Computed values

AgInO2 (space group P4/mmm) by SevenNet-l3i5 (machine-learned potential) => formation energy from the elements -0.5 eV per atom
orthorhombic MgCdZn2O4 (space group Ima2) by SevenNet-0 (machine-learned potential) => formation energy from the elements -1.6 eV per atom
tetragonal Cd5S4Se (space group I-4m2) by PET-OMAD-S (machine-learned potential) => formation energy from the elements -0.6 eV per atom
hexagonal YAlO3 (space group P63/mmc) by LDA => formation energy from the elements -3.7 eV per atom [lab value: YAlO3 (perovskite, Pnma): formation enthalpy = -1813.4 kJ/mol (298 K)]
trigonal TiPt2S6 (space group P-3m1) by PBE+D3(BJ) => formation energy from the elements -0.8 eV per atom
orthorhombic HfNbGe4 (space group F222) by PET-MAD-S 1.6 (machine-learned potential) => formation energy from the elements -0.4 eV per atom
tetragonal NdNi2Sb2 (space group P4/nmm) by GGA-PBE => formation energy from the elements -0.6 eV per atom
rhombohedral V3Mo2N5 (space group R-3m) by GGA-PBEsol => formation energy from the elements -0.8 eV per atom
GaN (space group P63/mmc) by LDA (remark: doubtful: it includes the strain energy of another functional's geometry) => formation energy from the elements -0.5 eV per atom [lab value: GaN (P63mc): formation enthalpy = -0.81 eV/atom (298 K, thermochemical tables)]
MgCo2O4 (space group Pmmn) by r²SCAN => formation energy from the elements -1.8 eV per atom
hexagonal Zr3Co3Ge2Si (space group P-6) by RPBE (remark: doubtful) => formation energy from the elements -0.7 eV per atom
rhombohedral Cu4S2SeTe (space group R3m) by GGA-PBEsol => formation energy from the elements 0.0 eV per atom
trigonal PbIn4Te7 (space group P-3m1) by PBE+D3(BJ) => formation energy from the elements -0.3 eV per atom
tetragonal La2ScAlO6 (space group P4/mcc) by SevenNet-0 (machine-learned potential) => formation energy from the elements -3.4 eV per atom
CdZn5O6 (space group P-4m2) by SevenNet-l3i5 (machine-learned potential) => formation energy from the elements -1.4 eV per atom
Cd2SSe (space group P3m1), P3m1 order with 38% unlike pairs by vdW-DF-C09 (remark: doubtful: it includes the strain energy of another functional's geometry) => formation energy from the elements -0.6 eV per atom
orthorhombic CaHgF4 (space group Cmmm) by PBE+D3(BJ) => formation energy from the elements -2.7 eV per atom
tetragonal SnSi2CGe2 (space group I-4m2) by PET-OMAD-S (machine-learned potential) => formation energy from the elements 0.4 eV per atom
CrMnBi2 (space group Pnnm) by SevenNet-l3i5 (machine-learned potential) => formation energy from the elements 0.2 eV per atom
rhombohedral Ta4MoC5 (space group R-3m) by WC (remark: doubtful: it includes the strain energy of another functional's geometry) => formation energy from the elements -0.6 eV per atom
MgCdHg8Se10 (space group P3m1) by MACE-MPA-0 (machine-learned potential) => formation energy from the elements -0.4 eV per atom
Ag2Al2SSe3 (space group P3m1) by PBE+D3(BJ) => formation energy from the elements -0.4 eV per atom
monoclinic Nb2HfN3 (space group C2/m) by GGA-PBEsol => formation energy from the elements -1.4 eV per atom
Co4Al3Fe (space group Im-3m) by PET-OMat-S (machine-learned potential) => formation energy from the elements -0.5 eV per atom
orthorhombic MnNiSSe (space group Pmc21) by GGA-PBEsol => formation energy from the elements -0.3 eV per atom
CdHgZn3Te5 (space group Cm), Cm order with 67% unlike pairs by GGA-PBE => formation energy from the elements -0.5 eV per atom
monoclinic GaAl2Sb3 (space group Cc) by r²SCAN (remark: doubtful: it includes the strain energy of another functional's geometry) => formation energy from the elements -0.3 eV per atom
Ga5AlN6 (space group R3) by r²SCAN => formation energy from the elements -0.8 eV per atom
tetragonal VSi5C6 (space group P-4m2) by PET-OMAD-S (machine-learned potential) => formation energy from the elements -0.1 eV per atom
PtReSe4 (space group P3m1) by GGA-PBEsol (remark: doubtful: it includes the strain energy of another functional's geometry) => formation energy from the elements -0.1 eV per atom
orthorhombic YGa3N4 (space group Cmmm) by LDA (remark: doubtful: it includes the strain energy of another functional's geometry) => formation energy from the elements -0.7 eV per atom
hexagonal Lu2InGaO6 (space group P-6m2) by GGA-PBEsol (remark: doubtful) => formation energy from the elements -2.8 eV per atom